Calculated properties

Ge1 Si1 (space group P3m1) | rSCAN | computed Eg^dir: 0.836 eV
3C-SiC (space group F-43m) | DFT (PBEsol) | computed Eg^dir: 4.443 eV; vs lab value: smallest direct gap = 6.0 eV (cubic, 300 K)
Nb1 O5 Ta1 (space group I4mm) | LDA+U | computed Eg^dir: 1.216 eV
Cd1 Ga4 O8 Zn1 (space group F-43m), under biaxial strain of -3% in the (001) plane | DFT (PBEsol) | computed Eg^dir: 2.046 eV
Mg1 N2 Si1 (space group R3m) | HSE06 hybrid DFT | computed Eg^dir: 2.833 eV; vs lab value: Mg1 N2 Si1 (Pna21): smallest direct gap = 6.35 eV (film, optical transmittance)
tetragonal ZrO2 | HSEsol | computed Eg^dir: 5.760 eV; vs lab value: ZrO2 (tetragonal, P42/nmc): smallest direct gap = 5.87 eV (film, nanostructure, 5 nm layers in Al2O3 nanolaminate, Al2O3 absorption subtracted, optical transmission and reflection)
Ba2TiSnO6 (space group P4/mmm), -3% biaxial strain in the (110) plane, other dimensions held | DFT (PBE) | computed Eg^dir: 2.033 eV
h-BN, initial symmetry P63/mmc | DFT-LDA | computed Eg^dir: 3.466 eV; vs lab value: BN (hexagonal (layered), P63/mmc): smallest direct gap = 6.42 eV (film, 300 K, photocurrent excitation spectroscopy)
HAlS2 (space group Pnma) | HSE06@PBE | computed Eg^dir: 4.643 eV
Bi1 O14 Pb4 Sb3 (space group R-3m) | HSE06@PBE | computed Eg^dir: 2.240 eV
GeSiAs2Cl2 (space group C2) | HSE06@PBE | computed Eg^dir: 1.791 eV
Al1 As2 Ga2 Sb1 (space group Cm) | PBE0@PBE | computed Eg^dir: 1.808 eV
F1 H4 N1 (space group P63mc), under biaxial strain of +1% in the (0001) plane | DFT-LDA | computed Eg^dir: 6.355 eV
Mg2PCl (space group R3m) | PBE+D3(BJ) | computed Eg^dir: 0.290 eV
alpha-quartz SiO2 (space group P3221), -3% biaxial strain in the (0001) plane | HSEsol | computed Eg^dir: 7.978 eV; vs lab value: unstrained SiO2 (P42/mnm): optical gap = 8.75 eV (single crystal, 290 K, optical absorption threshold)
P4S5 (space group P21/m), at 1 GPa | r2SCAN+D3(BJ) | computed Eg^dir: 2.474 eV